First-principles data

NbS (niobium monosulfide) (P-6m2), +2% equibiaxial strain in (10-10); DFT-PBEsol (remark: without LO-TO splitting); highest optical phonon frequency at Γ 352 cm^-1
O$_2$S$_3$Sb$_2$Sr$_2$ (C2/m); DFT-PBEsol (remark: without LO-TO splitting); highest optical phonon frequency at Γ 622 cm^-1
AuCuSc$_2$ (Fm-3m); DFT-r2SCAN (remark: without LO-TO splitting); highest optical phonon frequency at Γ 232 cm^-1
Ag$_2$BGaSSe$_3$ (P1), +2% equibiaxial strain in (001); r2SCAN+D3(BJ)-ATM (remark: without LO-TO splitting); highest optical phonon frequency at Γ 601 cm^-1
Pb3ZnSe4 (P4/mmm); GFN1-xTB (tight binding) (remark: without LO-TO splitting); highest optical phonon frequency at Γ 172 cm^-1
Au$_4$ScZr$_3$ (I4mm); DFT-r2SCAN (remark: without LO-TO splitting); highest optical phonon frequency at Γ 234 cm^-1
Mo$_4$Ti (R-3m); DFT-PBEsol (remark: without LO-TO splitting); highest optical phonon frequency at Γ 284 cm^-1
Pd$_7$V (Fm-3m); DFT-HSE06 (remark: without LO-TO splitting); highest optical phonon frequency at Γ 226 cm^-1
Cu$_4$LiZr (F-43m); DFT-r2SCAN (remark: without LO-TO splitting); highest optical phonon frequency at Γ 356 cm^-1
K$_2$SiH$_6$ (potassium hexahydridosilicate) (Fm-3m); DFT-HSE06 (remark: without LO-TO splitting); highest optical phonon frequency at Γ 1826 cm^-1; vs lab value: highest zone-centre phonon 1739 cm⁻¹ (powder, Raman)
CdMgSe$_2$ (R3m); DFT-r2SCAN (remark: without LO-TO splitting); highest optical phonon frequency at Γ 283 cm^-1
Br$_6$CsSb (R-3); DFT-PBEsol (remark: without LO-TO splitting); highest optical phonon frequency at Γ 216 cm^-1
Ba$_2$O$_6$ScTa (Amm2); DFT-r2SCAN (remark: without LO-TO splitting); highest optical phonon frequency at Γ 759 cm^-1
Cd$_3$S$_3$SnTe (R3m), fixed Cd$_3$ZnS$_3$Te cell; DFT-PBEsol (remark: without LO-TO splitting); highest optical phonon frequency at Γ 280 cm^-1
CaS$_2$Sn (P4/mmm); DFT-PBEsol (remark: without LO-TO splitting); highest optical phonon frequency at Γ 229 cm^-1
MoVTe4 (P-6m2); rVV10 (remark: without LO-TO splitting); highest optical phonon frequency at Γ 277 cm^-1
Al2AsSb (P-4m2), +2.4% biaxial strain in the (001) plane; PET-OMAD-S (machine-learned potential) (remark: without LO-TO splitting); highest optical phonon frequency at Γ 335 cm^-1
B$_2$SSbZr$_4$ (P-6m2); DFT-PBEsol (remark: without LO-TO splitting); highest optical phonon frequency at Γ 550 cm^-1
InGa2SbAs2 (Imm2); DFT (LDA) (remark: without LO-TO splitting); highest optical phonon frequency at Γ 249 cm^-1
MoSi2C3 (P3m1); PET-OMat-S (machine-learned potential) (remark: without LO-TO splitting); highest optical phonon frequency at Γ 800 cm^-1
AgF$_6$HfRb (P312); DFT-PBEsol (remark: without LO-TO splitting); highest optical phonon frequency at Γ 566 cm^-1
AgCuSnY$_2$ (Amm2); PET-OMAD-S (machine-learned potential) (remark: without LO-TO splitting); highest optical phonon frequency at Γ 192 cm^-1
Mg$_2$N$_4$SiSn (I-42m), at 10 gigapascals; DFT-r2SCAN (remark: without LO-TO splitting); highest optical phonon frequency at Γ 843 cm^-1
F$_6$HfZn (R-3); DFT-r2SCAN (remark: without LO-TO splitting); highest optical phonon frequency at Γ 651 cm^-1
Cs$_3$RbTe$_2$ (P-4m2), at 0.5 gigapascals; r2SCAN+D3(BJ)-ATM (remark: without LO-TO splitting); highest optical phonon frequency at Γ 89 cm^-1
MgZr3N (Pmmm), -1.2% uniaxial strain along [100]; PET-OMAD-S (machine-learned potential) (remark: without LO-TO splitting); highest optical phonon frequency at Γ 589 cm^-1
BNbO$_4$ (F-43m), +2% biaxial (001) strain at constant perpendicular cell length; DFT-PBEsol (remark: without LO-TO splitting); highest optical phonon frequency at Γ 1052 cm^-1
AgInLa$_6$Zn$_4$ (I4/mmm), under uniaxial strain of -2.4% in the [001] direction; DFT-PBEsol (remark: without LO-TO splitting); highest optical phonon frequency at Γ 139 cm^-1
orthorhombic ruthenium diboride, +1% equibiaxial strain in (100); DFT-PBEsol (remark: without LO-TO splitting); highest optical phonon frequency at Γ 827 cm^-1
F$_6$PbTi (Fm-3m), fixed CaTiF$_6$ cell; vdW-DF-cx (remark: without LO-TO splitting); highest optical phonon frequency at Γ 743 cm^-1
CsRbS (R-3m); DFT-r2SCAN (remark: without LO-TO splitting); highest optical phonon frequency at Γ 172 cm^-1
BrCa$_2$IO (C2/m); r2SCAN+D4 (remark: without LO-TO splitting); highest optical phonon frequency at Γ 516 cm^-1